Task: estimate the GGA-PBEsol result for ZnCuTi<sub>2</sub>Si<sub>4</sub> [P-4m2, tetragonal] (biaxial ε<sub>∥</sub> = +3.6%, (110) plane).
Answer: lattice constant a 3.608 Å, lattice constant c 8.852 Å, density 4.861 g/cm³, mean distance to the nearest neighbour 2.519 Å, shortest distance from Cu to its first shell of neighbours 2.490 Å and longest distance from Cu to its first shell of neighbours 2.612 Å

Task: estimate the TPSS result for SnAu<sub>2</sub>InAg [P3m1, trigonal].
Answer: density of states within about 0.2 eV of the Fermi level 0.348 states/eV per atom

Q: What does vdW-DF2 give for Cd<sub>3</sub>Pd [Pm-3m, cubic] (under uniaxial strain of +3% in the [001] direction, other dimensions fixed)?
A: The lowest optical phonon at the zone centre (negative if imaginary) is 58.44 cm⁻¹.

Q: What does GGA-PBE give for AlGaSb<sub>2</sub> [Cm, monoclinic] (under uniaxial strain of +1.6% in the [001] direction, other dimensions fixed)?
A: The calculated smallest direct gap is 0.371 eV.

Q: What does GGA-PBE give for K2TaNbO6 [R3m] (-2.25% biaxial strain in the (0001) plane)?
A: The energy relative to the unstrained cell is 13.12 meV/atom and the mean in-plane stress, positive in tension is -7.364 GPa.

Q: What does PBE+D3(BJ) give for Al4TeSe2S [P31m]?
A: The volume is 25.4 Å³/atom.

Q: What does GFN1-xTB (tight binding) give for TiWS<sub>2</sub>Se<sub>2</sub> [P3m1, trigonal]?
A: The density of states within about 0.2 eV of the Fermi level is 0.239 states/eV per atom.

Q: What does Tersoff (force field) give for SiGe [Cm] (at 1 GPa)?
A: The volume is 22.1 Å³/atom.

Task: estimate the SevenNet-0 (machine-learned potential) result for Ga<sub>2</sub>GeSiO<sub>7</sub> [Cm, monoclinic].
Answer: shear modulus (Hill average) 53.37 GPa, Young's modulus (Hill average) 140.5 GPa, Poisson's ratio (Hill average) 0.316, longitudinal speed of sound in a polycrystal 6.552 km/s, transverse speed of sound in a polycrystal 3.400 km/s and elastic Debye temperature 501.7 K

Task: estimate the GGA-PBE result for TaZrHfN<sub>3</sub> [P3m1, trigonal].
Answer: volume 11.5 Å³/atom

In experiments on WSi2 (I4/mmm), the volume is 13.48 Å³/atom (diffraction).
Q: What does WC give for hexagonal WSi<sub>2</sub>?
A: The volume is 13.4 Å³/atom.

Q: What does GFN1-xTB (tight binding) give for MoWSe<sub>4</sub> [C2/m, monoclinic] (uniaxial strain ε = -3% along [010]) (remark: doubtful)?
A: The mean electron mass is 0.70 m_e.